DFT results

When monoclinic KGaSe2 [No. 15] is calculated with DFT (LDA) (remark: doubtful: it relaxed to a cell whose proportions differ from the given one's by over 8%), the directionally averaged hole effective mass (harmonic mean) is 0.642 m0.
We ran DFT-PBEsol on tetragonal BaRhIrGa2 [No. 119] and found that its electron-phonon resistivity at 300 K is 35 micro-ohm cm.
We ran hybrid DFT (HSE06) on tetragonal BaPdSnSi2 [No. 107] (lattice parameters set to BaPdGeSi2 values) and found that its calculated Eg is 0.0 eV.
We ran DFT (r2SCAN) on stannite-type Cu2CdSnTe4 (remark: without LO-TO splitting) and found that its highest phonon wavenumber at q = 0 (without LO–TO splitting) is 187 cm⁻¹. Experiment gives it a highest zone-centre phonon of 196 cm⁻¹ (powder, Raman).